We ran evGW0 from r2SCAN on rhombohedral Al2C3N6 (R-3c, no. 167) and found that its evGW0 direct band gap is 5.84 eV. We ran evGW0 from r2SCAN on tetragonal Hg2P4SiSn (I-4, no. 82) and found that its evGW0 direct band gap is 1.21 eV. We ran evGW0 from r2SCAN on ZnIn2SnP4 (I-4) and found that its evGW0 direct band gap is 1.59 eV. When tetragonal In2S4Te (I4/m, no. 87) is calculated with evGW0 from r2SCAN, the evGW0 direct band gap is 3.05 eV. When cubic pyrochlore yttrium pyrogermanate is calculated with evGW0 from r2SCAN, the evGW0 direct band gap is 6.17 eV. We ran evGW0 from r2SCAN on orthorhombic Hg2S3Zn (Cmc21, no. 36) and found that its evGW0 direct band gap is 1.43 eV. When monoclinic Al3N4Sc (Cm, no. 8) is calculated with evGW0 from r2SCAN, the evGW0 direct band gap is 5.77 eV. We ran evGW0 from r2SCAN on orthorhombic AlGa2N3 (Cmc21, no. 36) and found that its evGW0 direct band gap is 4.60 eV. Experiment gives AlGa2N3 (alloy, P63mc) a band gap of 4.09 eV (film, photoluminescence peak).